Simulation summary

- La3SbBi2 (P-3m1): LDA (remark: without LO-TO splitting) highest zone-center phonon frequency 148 cm⁻¹
- Mn3CrHf2 (R-3m, No. 166): PBEsol (remark: without LO-TO splitting) highest zone-center phonon frequency 352 cm⁻¹
- Au2Pt (Immm), on the lattice of Rh2Pt: r2SCAN (remark: without LO-TO splitting) highest zone-center phonon frequency 200 cm⁻¹
- B5P3Sb2 (R3m, No. 160): r2SCAN (remark: without LO-TO splitting) highest zone-center phonon frequency 794 cm⁻¹
- monoclinic Ag2CO3, (010) biaxial strain, ε = +1.5%: HSE06 (remark: without LO-TO splitting) highest zone-center phonon frequency 1558 cm⁻¹
- Sr2SeTe (R3m, No. 160): PBEsol (remark: without LO-TO splitting) highest zone-center phonon frequency 159 cm⁻¹
- ScYO3 (Imma, No. 74), P = 5 GPa: PBEsol (remark: without LO-TO splitting) highest zone-center phonon frequency 725 cm⁻¹
- AgZr4Hf (P4/mmm, No. 123): PBEsol (remark: without LO-TO splitting) highest zone-center phonon frequency 185 cm⁻¹
- infinite-layer CuSrO2, (001) biaxial strain, ε = -1.6%: PET-OMAD-S (machine-learned potential) (remark: without LO-TO splitting) highest zone-center phonon frequency 573 cm⁻¹ [observed: unstrained CuSrO2 (Cmcm): highest zone-centre phonon 580 cm⁻¹ (single crystal, polarized far-infrared reflectivity fit)]
- AgCN (R3m): HSE06+D3 (remark: without LO-TO splitting) highest zone-center phonon frequency 2310 cm⁻¹ [observed: highest zone-centre phonon 2164 cm⁻¹ (powder, infrared spectroscopy)]
- Si6CSn2Ge3 (C2, No. 5), (001) biaxial strain, ε = -1.6%: SevenNet-0 (machine-learned potential) (remark: without LO-TO splitting) highest zone-center phonon frequency 583 cm⁻¹
- Ni2Ru2Mo (I4mm, No. 107): r2SCAN (remark: without LO-TO splitting) highest zone-center phonon frequency 249 cm⁻¹
- Sb3AlAs4 (P3m1, No. 156), keeping the In3AlAs4 lattice: PBEsol (remark: without LO-TO splitting) highest zone-center phonon frequency 336 cm⁻¹
- Mg3Te2Se (Immm, No. 71): r2SCAN (remark: without LO-TO splitting) highest zone-center phonon frequency 228 cm⁻¹
- KBr2 (C2/m, No. 12), +4.5% biaxial strain parallel to (100), zero out-of-plane strain: PBEsol (remark: without LO-TO splitting) highest zone-center phonon frequency 203 cm⁻¹
- alpha-quartz GeO2 (P3121, No. 152): r2SCAN (remark: without LO-TO splitting) highest zone-center phonon frequency 944 cm⁻¹ [observed: highest zone-centre phonon 960 cm⁻¹ (Raman)]